DFT results

| formula | symmetry | case | method | remark | result | experiment |
|---|---|---|---|---|---|---|
| Na2H6GeO6 | R-3 | - | r²SCAN0 | - | calculated lowest direct band-gap energy E_dir 7.368 eV | - |
| FrKCl₂ | R3̄m | - | DFT-HSE06 | - | calculated lowest direct band-gap energy E_dir 5.763 eV | - |
| ZrAs₂O₆F₂ | P3̄m1 | - | M06 | - | calculated lowest direct band-gap energy E_dir 6.659 eV | - |
| LaZnPO | R3̄m | uniaxial strain ε = -1.5% along [112̄0] | DFT-PBEsol | - | calculated lowest direct band-gap energy E_dir 1.135 eV | unstrained LaZnPO (P4/nmm): band gap = 1.5 eV (approximate) |
| Al₆P₅As | C222 | uniaxially strained by +2.4% along [010], zero transverse strain | DFT-HSE06 | - | calculated lowest direct band-gap energy E_dir 2.195 eV | - |
| Sr₂SSe | P4/mmm | - | AM05 | - | calculated lowest direct band-gap energy E_dir 2.244 eV | - |
| CaHOBr | P6₃mc | - | MS2 | - | calculated lowest direct band-gap energy E_dir 5.054 eV | - |
| InSb₂O₄Br | P4/mmm | - | TASK | - | calculated lowest direct band-gap energy E_dir 2.771 eV | - |
| Tl₂AlH₅ | P4/mmm | - | evGW0@r²SCAN | - | calculated lowest direct band-gap energy E_dir 2.632 eV | - |
| rutile GeO₂ | P4₂/mnm | uniaxial strain ε = +2.4% along [110] | DFT-HSE06 | - | calculated lowest direct band-gap energy E_dir 3.546 eV | unstrained GeO2 (rutile, P42/mnm): band gap = 4.68 eV (10 K, optical absorption) |
| MgZn₃Te₄ | P4̄m2 | - | GW (G0W0@HSE06) | - | calculated lowest direct band-gap energy E_dir 2.865 eV | MgZn3Te4 (alloy, F-43m): band gap = 2.4 eV (UV-vis-NIR transmittance) |
| Rb₂PdH₆ | Fm3̄m | - | DFT-r2SCAN | - | calculated lowest direct band-gap energy E_dir 3.849 eV | - |
| Mg2Zn2S3Te | R3m | - | SCAN0 | - | calculated lowest direct band-gap energy E_dir 2.166 eV | - |
| Sr₂HfZrO₆ | Pm | - | r²SCANh | - | calculated lowest direct band-gap energy E_dir 4.966 eV | - |
| ZrSnPtS₆ | P3m1 | +1.5% [112̄0]/[11̄00] shear strain | DD-RSH-CAM | - | calculated lowest direct band-gap energy E_dir 2.044 eV | - |
| Ga₂SeTe₂ | Imm2 | at a pressure of 4 GPa | DFT-HSE06 | - | calculated lowest direct band-gap energy E_dir 1.806 eV | Ga2SeTe2 (defect zincblende with ordered vacancy planes, F-43m) at ambient pressure: band gap = 1.22 eV (optical transmission and reflectance) |
| ScTaO₄ | C2/c | - | DFT (LDA) | - | calculated lowest direct band-gap energy E_dir 3.776 eV | - |
| ZnAl₂O₄ spinel | - | uniaxial strain ε = -2.25% along [110] | DFT-HSE06 | - | calculated lowest direct band-gap energy E_dir 5.964 eV; strain energy 4.580 meV/atom; axial stress under uniaxial loading (tensile positive) -6.968 GPa | - |
| Nb₂O₅ | C2/m | - | DFT-HSE06 | - | calculated lowest direct band-gap energy E_dir 4.148 eV | Nb2O5 (orthorhombic, Pbam): band gap = 3.5 eV |
| TlInSe₂ | R3m | - | WC | - | calculated lowest direct band-gap energy E_dir 0.443 eV | TlInSe2 (TlSe type, I4/mcm): smallest direct gap = 1.36 eV (single crystal, forbidden direct transition fit, optical absorption) |
| half-Heusler YPdSb | - | (001)-plane biaxial strain: -2.4% | r²SCAN+SOC | doubtful: the gap is so narrow that the bands may be crossed or inverted | calculated lowest direct band-gap energy E_dir 0.926 eV | - |
| PoTeSe₄ | P2/m | +5.4% [100]/[010] shear strain | HSE06+D3(BJ) | - | calculated lowest direct band-gap energy E_dir 0.582 eV | - |
| NaLiAu₂F₈ | C2/m | (001)-plane biaxial strain: +1.2% | GW (G0W0@r²SCAN) | - | calculated lowest direct band-gap energy E_dir 6.693 eV | - |
| Sc₂AlN₃ | Immm | - | WC | - | calculated lowest direct band-gap energy E_dir 1.537 eV | - |
| Au2ZnSiTe4 | I-4 | - | DFT-r2SCAN | - | calculated lowest direct band-gap energy E_dir 0.159 eV | - |
| LiK₂BiCl₆ | R3 | lattice fixed to that of LiAg₂BiCl₆ | HLE16 | - | calculated lowest direct band-gap energy E_dir 4.788 eV | - |
| AuAlTe2 | R-3m | - | AM05 | - | calculated lowest direct band-gap energy E_dir 1.014 eV | - |
| chalcopyrite MgSiP₂ | - | uniaxial strain ε = +2% along [100] | GLLB-SC | - | calculated lowest direct band-gap energy E_dir 2.354 eV | unstrained MgSiP2 (chalcopyrite, I-42d): band gap = 2.03 eV |
| MgZnO₂ | P4/mmm | uniaxial strain ε = -1% along [110] | r²SCANh | - | calculated lowest direct band-gap energy E_dir 4.577 eV | MgZnO2 (alloy, P63mc): band gap = 4.5 eV (film) |
| SrAcGaO₄ | I4mm | - | HISS+SOC | - | calculated lowest direct band-gap energy E_dir 5.582 eV | - |
| BaCaTe2 | P4/mmm | - | DFT-HSE06 | - | calculated lowest direct band-gap energy E_dir 2.337 eV | - |
| SrZrGe₂O₇ | C2 | - | DFT-r2SCAN | - | calculated lowest direct band-gap energy E_dir 4.666 eV | - |